EuCo2Ge2 (I4/mmm): calculated and measured properties

Lattice constant c. Measurements give 10.46 Å (CeAl2Ga2 type) and 10.47 Å (ThCr2Si2-type tetragonal, 300 K, powder x-ray diffraction). Calculations give 10.45 Å with PBE and 10.28 Å with PBEsol.

Lattice constant a. Measurements give 4.035 Å (CeAl2Ga2 type) and 4.04 Å (ThCr2Si2-type tetragonal, 300 K, powder x-ray diffraction). Calculations give 3.936 Å with PBEsol and 4 Å with PBE.